DFT results

We ran PET-OMat-S (machine-learned potential) on Hf2ZrTa3Cu2 in I4mm and found that its isotropic shear modulus μ (Hill approximation) is 57.67 GPa, its Hill-averaged Young's modulus is 152.3 GPa, its maximum phonon frequency at Γ (simulation cell) is 197.1 cm-1, its mixing energy relative to HfZr2Cu and HfTa2Cu in the P4/mmm structure is 16.86 meV per atom and its Voigt-Reuss-Hill Poisson ratio ν_VRH is 0.321.
We ran HISS on HgAu2GeTeSSe2 in #1 (using the Ag2HgGeTeSSe2 cell parameters) (remark: doubtful: this method may have relaxed the cell to another structure than the given one) and found that its calculated electronic band gap is 1.8 eV.
When Bi2Zn3Ca3SbH3 in #146 is calculated with DFT (r2SCAN), the volume is 20 Å3/atom.
We ran DFT (r2SCAN) on YBS3 in C2/m and found that its volume is 18 Å3/atom.
When RuW4Ta in #35 is calculated with vdW-DF, the electronic density of states near the Fermi level (within about 0.2 eV) is 0.825 states/eV per atom.
When Cd6SeTe5 in R3 is calculated with DFT (r2SCAN), the conduction-band effective mass is 0.09 m_e.
When Ga2RaBr6 in #146 is calculated with LAK (remark: doubtful: it includes the strain energy of another functional's geometry), the formation enthalpy is -1.6 eV atom⁻¹.
When TaTiBa2O6 in #123 is calculated with SCAN+rVV10, the formation enthalpy is -3.4 eV atom⁻¹.
We ran HSE06+D3(BJ) on HfS2 in #12 and found that its calculated electronic band gap is 1.5 eV. Experimentally, HfS2 (P-3m1) has a band gap of 1.96 eV.
We ran PET-MAD-S 1.6 (machine-learned potential) on LaSF in #166 and found that its volume is 23 Å3/atom. When LaSF (P4/nmm) is measured, the volume is 18.96 Å³/atom (diffraction).
We ran DFT-PBEsol on Cu2Ti3 in #139 and found that its elastic constant C33 is 172.2 GPa, its elastic constant C44 is 87.74 GPa, its Voigt-Reuss-Hill Poisson ratio ν_VRH is 0.318, its longitudinal wave speed c_L in a polycrystal is 5.825 km/s, its isotropic aggregate V_S is 3.012 km/s and its Debye temperature from elastic constants is 413.0 K. When Cu0.4Ti0.6 (alloy, amorphous) is measured, the Debye temperature is 306 K (calorimetric, melt-spun ribbon, from low-temperature T^3 term, pulse calorimetry).
We ran rVV10 on SnTe in Pnma (at 4 GPa) and found that its volume is 30 Å3/atom. Experimentally, SnTe (Fm-3m) at ambient pressure has a volume of 31.45 Å³/atom (diffraction).
When LaTeCl in P63mc is calculated with GW (G0W0 from PBE), the calculated electronic band gap is 3.9 eV.
When monoclinic Mo2ZrO8 in #15 ([001] axis strained uniaxially by -1.5%) is calculated with DFT-PBEsol, the volume is 13 Å3/atom. Experimentally, unstrained Mo2ZrO8 (C2/c) has a volume of 13.00 Å³/atom (diffraction).
We ran DFT (r2SCAN) on TaZrHfN3 in #15 and found that its formation enthalpy is -1.6 eV atom⁻¹.
We ran DFT-PBEsol on Hf2TiRu3Fe3Si3 in Imm2 and found that its wavenumber of the lowest-lying optical phonon at the Brillouin zone centre (negative if imaginary) is 118.7 cm-1.